Calculated properties

K2HfTaO6 [P4/mmm]
functional: DFT-PBEsol
lattice parameter along the a axis: 5.743 Å
c: 4.059 Å
mass density: 6.618 g/cm^3
mean nearest-neighbour distance: 2.172 Å

rhombohedral PdCo₂Ni₂Si₁₀ [R3m], at 3 GPa
functional: DFT-r2SCAN
lattice parameter along the a axis: 3.785 Å
c: 47.35 Å
mass density: 5.280 g/cm^3
mean nearest-neighbour distance: 2.281 Å
average distance from the Pd site to its 8 nearest neighbors: 2.450 Å

Y3RhAgPdGa3 [P-6], -0.75% uniaxial strain along [11-20]
functional: DFT-r2SCAN
lattice parameter along the a axis: 7.348 Å
c: 3.829 Å
mass density: 7.391 g/cm^3
mean nearest-neighbour distance: 2.757 Å
minimum distance from Pd to its nearest neighbors: 2.797 Å
longest Pd bond length in the first coordination shell: 2.903 Å

orthorhombic BiNbO₄ [Cmc2₁], -1.5% biaxial strain in the (001) plane
functional: DFT-HSE06
lattice parameter along the a axis: 3.834 Å
b-axis lattice constant: 14.92 Å
c: 5.734 Å
mass density: 7.408 g/cm^3
mean nearest-neighbour distance: 1.994 Å
minimum distance from O to its nearest neighbors: 1.827 Å
measured: unstrained BiNbO4 (phase not stated): density = 7.297 g/cm³ (from XRD lattice parameters)

rhombohedral ordered Hg₀.₅Zn₀.₅S₀.₇₅Te₀.₂₅ [R3m]
functional: DFT-r2SCAN
lattice parameter along the a axis: 4.083 Å
c: 41.11 Å
mass density: 6.342 g/cm^3
mean nearest-neighbour distance: 2.446 Å
minimum distance from Zn to its nearest neighbors: 2.315 Å
longest Zn bond length in the first coordination shell: 2.448 Å

TaP [I41md]
functional: DFT-r2SCAN
lattice parameter along the a axis: 3.321 Å
c: 11.42 Å
mass density: 11.18 g/cm^3
mean nearest-neighbour distance: 2.526 Å
minimum distance from Ta to its nearest neighbors: 2.526 Å
longest Ta bond length in the first coordination shell: 2.534 Å
measured: a = 3.319, c = 11.341 Å (NbAs type), density = 10.9 g/cm³ (NbAs type)

B19 Mg₀.₅Cd₀.₅
functional: DFT-PBEsol
lattice parameter along the a axis: 4.930 Å
b-axis lattice constant: 3.207 Å
c: 5.180 Å
mass density: 5.544 g/cm^3
mean nearest-neighbour distance: 3.019 Å
shortest Cd nearest-neighbor distance: 3.019 Å
measured: a = 5 Å (oP4, on the paper's own axes)

tetragonal LiYbO₂ [I4₁/amd]
functional: DFT-r2SCAN
lattice parameter along the a axis: 4.342 Å
c: 10.00 Å
mass density: 7.470 g/cm^3
mean nearest-neighbour distance: 2.186 Å
measured: a = 4.39, c = 10.1 Å (tetragonal, powder)

orthorhombic HgBrI [Cmc2₁], at 4 GPa
functional: rev-vdW-DF2
lattice parameter along the a axis: 4.059 Å
b-axis lattice constant: 7.030 Å
c: 12.25 Å
mass density: 7.740 g/cm^3
mean nearest-neighbour distance: 2.878 Å

trigonal Hf₃SSe₂Te₃ [P3m1]
functional: r2SCAN+rVV10
lattice parameter along the a axis: 3.831 Å
c: 19.41 Å
mass density: 7.461 g/cm^3
mean nearest-neighbour distance: 2.734 Å
minimum distance from Hf to its nearest neighbors: 2.547 Å
longest Hf bond length in the first coordination shell: 2.857 Å

monoclinic ordered La₂PtPdAs₁.₅P₀.₅ [C2], +2% biaxial strain in the (001) plane
functional: DFT-r2SCAN
lattice parameter along the a axis: 8.871 Å
b-axis lattice constant: 15.36 Å
c: 9.138 Å
mass density: 8.628 g/cm^3
mean nearest-neighbour distance: 2.738 Å
minimum distance from As to its nearest neighbors: 2.577 Å

antifluorite Mg₂C, +1% uniaxial strain along [111]
functional: DFT-HSE06
lattice parameter along the a axis: 5.421 Å
mass density: 2.528 g/cm^3
mean nearest-neighbour distance: 2.340 Å
minimum distance from C to its nearest neighbors: 2.340 Å
longest C bond length in the first coordination shell: 2.368 Å
average lateral strain: -0.243 %
measured: unstrained Mg2C (cubic, Fm-3m): density = 2.503 g/cm³

orthorhombic PF₃ [Ama2], +0.75% biaxial strain in the (100) plane
functional: HSE06+D3
lattice parameter along the a axis: 7.985 Å
b-axis lattice constant: 8.197 Å
c: 4.506 Å
mass density: 1.981 g/cm^3
mean nearest-neighbour distance: 1.576 Å
minimum distance from P to its nearest neighbors: 1.575 Å

tetragonal Mg₂GeO₄ [I4̄2d], +1.5% biaxial strain in the (001) plane
functional: DFT-HSE06
lattice parameter along the a axis: 7.210 Å
c: 6.619 Å
mass density: 3.575 g/cm^3
mean nearest-neighbour distance: 1.820 Å
minimum distance from Ge to its nearest neighbors: 1.758 Å
longest Ge bond length in the first coordination shell: 1.758 Å
measured: unstrained Mg2GeO4 (olivine, Pnma): density = 4.018 g/cm³ (298 K)

HgInTeI [P3m1], +0.8% biaxial strain in the (0001) plane
functional: HSE06+D3
lattice parameter along the a axis: 4.372 Å
c: 9.105 Å
mass density: 6.278 g/cm^3
mean nearest-neighbour distance: 2.801 Å
minimum distance from In to its nearest neighbors: 2.671 Å
longest In bond length in the first coordination shell: 2.846 Å

orthorhombic Na₂FeC₅N₆H₄O₃ [Pnnm]
functional: DFT-PBEsol
lattice parameter along the a axis: 6.030 Å
b-axis lattice constant: 12.17 Å
c: 15.49 Å
mass density: 1.742 g/cm^3
mean nearest-neighbour distance: 1.257 Å
minimum distance from Na to its nearest neighbors: 2.456 Å
measured: a = 6.22 Å (X-ray rotation photographs, on the paper's own axes), density = 1.687 g/cm³ (orthorhombic, 298 K)

orthorhombic W₂CoIr [Pmma], -1.5% biaxial strain in the (010) plane
functional: DFT-r2SCAN
lattice parameter along the a axis: 4.328 Å
b-axis lattice constant: 10.91 Å
c: 4.655 Å
mass density: 18.71 g/cm^3
mean nearest-neighbour distance: 2.634 Å
minimum distance from Co to its nearest neighbors: 2.610 Å

Ga3Al2AsNP3 [C2221], +0.5% biaxial strain in the (001) plane
functional: DFT-r2SCAN
lattice parameter along the a axis: 5.340 Å
b-axis lattice constant: 26.23 Å
c: 5.287 Å
mass density: 3.991 g/cm^3
mean nearest-neighbour distance: 2.174 Å
minimum distance from As to its nearest neighbors: 2.448 Å

monoclinic MoSe₂ [C2/m], at 1.5 GPa
functional: r2SCAN+rVV10
lattice parameter along the a axis: 13.54 Å
b-axis lattice constant: 3.288 Å
c: 5.922 Å
mass density: 6.936 g/cm^3
mean nearest-neighbour distance: 2.530 Å
minimum distance from Se to its nearest neighbors: 2.497 Å
measured: MoSe2 (2H, P63/mmc) at ambient pressure: density = 6.9 g/cm³

orthorhombic CaFeSi₂ [Cmcm]
functional: DFT-PBEsol
lattice parameter along the a axis: 4.166 Å
b-axis lattice constant: 16.38 Å
c: 3.900 Å
mass density: 3.796 g/cm^3
mean nearest-neighbour distance: 2.453 Å
minimum distance from Fe to its nearest neighbors: 2.255 Å

AgSn2Se3 [Immm], -1% biaxial strain in the (001) plane
functional: DFT-r2SCAN
lattice parameter along the a axis: 4.093 Å
b-axis lattice constant: 5.698 Å
c: 12.46 Å
mass density: 6.655 g/cm^3
mean nearest-neighbour distance: 2.849 Å
minimum distance from Sn to its nearest neighbors: 2.849 Å

tetragonal Rh₅Co [P4/mmm]
functional: DFT-PBEsol
lattice parameter along the a axis: 2.660 Å
c: 11.06 Å
mass density: 12.17 g/cm^3
mean nearest-neighbour distance: 2.608 Å
minimum distance from Co to its nearest neighbors: 2.556 Å
longest Co bond length in the first coordination shell: 2.660 Å

monoclinic ordered In₀.₂Ga₀.₈N [Cm], at 3 GPa
functional: DFT-r2SCAN
lattice parameter along the a axis: 10.74 Å
b-axis lattice constant: 3.229 Å
c: 7.944 Å
mass density: 6.419 g/cm^3
mean nearest-neighbour distance: 1.956 Å
minimum distance from Ga to its nearest neighbors: 1.921 Å

PbZn4Te5 [R-3m], at 2 GPa
functional: DFT-r2SCAN
lattice parameter along the a axis: 4.095 Å
c: 50.88 Å
mass density: 7.462 g/cm^3
mean nearest-neighbour distance: 2.871 Å
minimum distance from Pb to its nearest neighbors: 3.150 Å
longest Pb bond length in the first coordination shell: 3.150 Å

tetragonal ordered Sn₀.₅Ge₁.₅Pb₃ [I4̄m2], -3% biaxial strain in the (001) plane
functional: DFT-r2SCAN
lattice parameter along the a axis: 4.458 Å
c: 34.59 Å
mass density: 7.631 g/cm^3
mean nearest-neighbour distance: 2.781 Å
minimum distance from Sn to its nearest neighbors: 2.882 Å
longest Sn bond length in the first coordination shell: 2.882 Å

Y3CoGaS7 [P63], no spin
functional: DFT-r2SCAN
lattice parameter along the a axis: 9.542 Å
c: 6.110 Å
mass density: 4.273 g/cm^3
mean nearest-neighbour distance: 2.410 Å
measured: Y3CoGaS7 (P63): a = 9.547 Å (powder XRD)

Cd2SeTe [P3m1], +3% biaxial strain in the (11-20) plane
functional: DFT-HSE06
lattice parameter along the a axis: 4.564 Å
c: 30.27 Å
mass density: 5.406 g/cm^3
mean nearest-neighbour distance: 2.746 Å
minimum distance from Se to its nearest neighbors: 2.703 Å
longest Se bond length in the first coordination shell: 2.764 Å

rhombohedral RuZrNbN₂ [R3m], -3% uniaxial strain along [0001]
functional: DFT-r2SCAN
lattice parameter along the a axis: 3.159 Å
c: 21.32 Å
mass density: 8.467 g/cm^3
mean nearest-neighbour distance: 2.137 Å
minimum distance from Ru to its nearest neighbors: 2.022 Å
longest Ru bond length in the first coordination shell: 2.022 Å

hexagonal MoReTe₄ [P6̄m2], at 2 GPa
functional: r2SCAN+rVV10
lattice parameter along the a axis: 3.578 Å
c: 13.43 Å
mass density: 8.837 g/cm^3
mean nearest-neighbour distance: 2.697 Å
minimum distance from Re to its nearest neighbors: 2.670 Å
longest Re bond length in the first coordination shell: 2.670 Å

tetragonal KYV₂O₇ [P4/mmm]
functional: PBE+U
lattice parameter along the a axis: 3.698 Å
c: 10.58 Å

monoclinic ordered In₀.₂Al₀.₄Ga₀.₄P₀.₆As₀.₄ [Cm]
functional: DFT-r2SCAN
lattice parameter along the a axis: 20.69 Å
b-axis lattice constant: 3.979 Å
c: 5.638 Å
mass density: 4.098 g/cm^3
mean nearest-neighbour distance: 2.396 Å
cell angle beta (conventional cell): 105.8 deg

orthorhombic Ru₂TaVO₈ [Imm2], +2.4% biaxial strain in the (010) plane
functional: DFT-r2SCAN
lattice parameter along the a axis: 6.766 Å
b-axis lattice constant: 6.571 Å
c: 5.885 Å
mass density: 7.134 g/cm^3
mean nearest-neighbour distance: 1.933 Å
minimum distance from V to its nearest neighbors: 1.837 Å